layered Li2MnO3, +1.5% uniaxial strain along [100] by GGA-PBEsol (remark: not the ground state) => maximum distance from O to its first-shell neighbors 2.177 Å, mean transverse strain ε_trans -0.276 %
W3ReS4Se4 (P-6m2) by PBE+D3(BJ) => ΔEf -0.61 eV per atom
ordered Ni3Ga0.5Al0.5 (P4/mmm), at 4.5 GPa by GGA-PBE => net spin moment 0.19 μB per atom
CdNiFe4O8 (R3m) by PBE+U => ΔEf -1.58 eV per atom
ordered Hf0.5Zr0.5Se2 (P-3m1), +2.25% biaxial strain in the (0001) plane by PBE+D3(BJ) => average volume per atom 25.2 Å3/atom
ordered AlSe0.75S0.25 (P3m1) by PET-OMAD-S+D3(BJ) (machine-learned potential) => C44 14.23 GPa, polycrystalline Poisson's ratio ν (Hill average) 0.254
PbC3 (P-4m2), on the lattice of SnC3 by GGA-PBE => near-Fermi-level density of states (DOS, window half-width ≈ 0.2 eV) 0.037 states/eV per atom, arithmetic mean of the Voigt and Reuss shear moduli 104.6 GPa, E_VRH 273.1 GPa, C11 384.5 GPa, C12 112.6 GPa, C13 167.8 GPa
ilmenite-type ZnGeO3 (R-3) by GLLB-SC => CBM effective mass 0.27 m_e
ErNi4As2 (P4_2/mnm) by GGA-PBE => lattice parameter a 7.201 Å, lattice parameter c 3.775 Å; vs experiment: a = 7.216, c = 3.757 Å (diffraction)
Li2CaMgP2O8 (P-3) by GGA-PBE => ΔEf -2.62 eV per atom
InBSbAs (P3m1) by GGA-PBE => density 5.646 g/cm³, average nearest-neighbor distance 2.304 Å, lattice parameter a 4.001 Å, lattice parameter c 6.838 Å, mean Sb-site bond distance (CN = 3) 2.421 Å
Bi2Cr2O7 (Fd-3m) by PBE+U => net spin moment 0.71 μB per atom
Mn2Sb (P4/nmm), spins ferromagnetic by r2SCAN meta-GGA (remark: doubtful: it includes the strain energy of another functional's geometry) => ΔEf 0.02 eV per atom; vs experiment: Mn2Sb (P4/nmm): formation enthalpy = -27 kJ/mol (give or take 0.015, at 298 K, by direct synthesis calorimetry)
BaNi2Al2O7 (P-1) by r2SCAN meta-GGA => highest spin moment of any atom 1.870 μB
Pb2BiTaO6 (Pmm2), at 1.5 GPa by HSE06@PBE => calculated direct band gap 2.696 eV
TlLi2CuO2 (I4mm) by MACE-MPA-0 (machine-learned potential) => ΔEf -1.25 eV per atom